Within PBEsol, Co₃Ti₂Si (P-3m1, No. 164) is found to have a mean atomic volume of 12 Å^3/atom.
LiAgAl₂Se₄ (I-4, No. 82) was studied in HSE06, where its elastic modulus C33 equals 61.17 GPa, its elastic modulus C44 equals 27.78 GPa, its ν_VRH equals 0.315, its polycrystalline P-wave velocity equals 4.183 km/s, its isotropic aggregate V_S equals 2.174 km/s and its Debye temperature Θ_D from the average sound velocity equals 251.1 K.
Ga2Al2BAs5 (Cm) (Cm order with 53% unlike pairs) was studied in PBEsol (remark: doubtful: it relaxed to a cell whose proportions differ from the given one's by over 8%), where its mean atomic volume equals 21 Å^3/atom.
VMn₂Si (P4/mmm, No. 123) was studied in PBEsol+SOC, where its electronic density of states near the Fermi level (within about 0.2 eV) equals 0.830 states/eV per atom, its largest local magnetic moment (spin contribution) equals 0.522 μB and its magnitude of the largest atomic orbital magnetic moment equals 0.010 μB.
Within PET-OMat-S+D3(BJ) (machine-learned potential), Sr₃GeO (Pnma, No. 62) is found to have a mean atomic volume of 25 Å^3/atom. In experiments on Sr3GeO (Pnma), the volume is 25.73 Å³/atom (diffraction).
V5Al2C3 (R-3m) was studied in r²SCAN, where its formation enthalpy equals -0.6 eV atom⁻¹.
CuTa2O6 (P42/mnm) was studied in PBEsol+U, where its largest local magnetic moment (spin contribution) equals 0.738 μB.
Within HSE06, Li₂PbPH (Cmcm, No. 63) is found to have a calculated band-gap energy of 0.0 eV.
Within Stillinger-Weber (force field), Hg2Cd6S7Se (P3m1) (+2% biaxial strain in the (11-20) plane) is found to have a mean atomic volume of 26 Å^3/atom.
Within LDA, CrRh₄RuAl₂ (P4/mmm, No. 123) is found to have an electronic density of states near the Fermi level (within about 0.2 eV) of 0.884 states/eV per atom, a near-E_F spin polarization of 5.81 % and a largest local magnetic moment (spin contribution) of 1.750 μB.
Within HSE06+D3, C₅FeO₅ (C2/c, No. 15) (at 1 GPa) is found to have a calculated band-gap energy of 4.8 eV.
SiO₂ (I4₁/amd, No. 141) was studied in ωB97X (remark: doubtful: it includes the strain energy of another functional's geometry), where its energy difference ΔE with respect to the Pa-3 phase equals -369.6 meV per atom.
Bi₃Se₄ (R-3m, No. 166) (uniaxial [0001] strain of -2%) was studied in TM, where its electronic density of states near the Fermi level (within about 0.2 eV) equals 0.379 states/eV per atom.
Within PBEsol, La4PdO7 (C2/m) is found to have a directionally averaged hole effective mass (harmonic mean) of 1.872 mₑ.
Within PBEsol+DMFT, KNaMnH₆ (P4₂/mmc, No. 131) is found to have a largest persistent d-electron local moment in the paramagnet of 3.256 μB and a max. instantaneous d moment of 3.412 μB.
Hf3ZrS6Se2 (C2/m) was studied in r²SCAN+rVV10, where its average distance from the Zr site to its 6 nearest neighbors equals 2.567 angstrom.